We ran DFT-LDA on GaB4N3As2 (Cm) and found that its computed smallest valence-to-conduction band gap at the same k-point is 1.388 eV.
When MgSiN2 (Pna21) is measured, the smallest direct gap is 6.35 eV (film, optical transmittance). When chalcopyrite magnesium silicon nitride (uniaxially strained by +1% along [001]) is calculated with HSE06@PBE, the computed smallest valence-to-conduction band gap at the same k-point is 4.998 eV.
We ran GW (G0W0 from PBE) on C3Si (P3m1) and found that its computed smallest valence-to-conduction band gap at the same k-point is 4.544 eV.
We ran GGA-PBE on WMoSTe3 (P3m1) (remark: doubtful: the gap is so narrow that the bands may be crossed or inverted) and found that its computed smallest valence-to-conduction band gap at the same k-point is 0.138 eV.
We ran HSE06@PBE on zinc pyroarsenate (C2/m) and found that its computed smallest valence-to-conduction band gap at the same k-point is 4.446 eV.
Experimentally, unstrained SrTiO3 (perovskite, Pm-3m) has a smallest direct gap of 3.75 eV (ellipsometry). When tausonite (STO) (ε_biax = -3.6% in the (110) plane, all other strains zero) is calculated with GLLB-SC, the computed smallest valence-to-conduction band gap at the same k-point is 4.143 eV.
When Cs2LiBiBr6 (Fm-3m) (uniaxially strained by +1% along [111]) is calculated with PBE0@PBE, the computed smallest valence-to-conduction band gap at the same k-point is 4.821 eV.
We ran HSE06@PBE on Li3NbS4 (P-43m) (biaxially strained by +0.75% in the (001) plane) and found that its computed smallest valence-to-conduction band gap at the same k-point is 4.345 eV.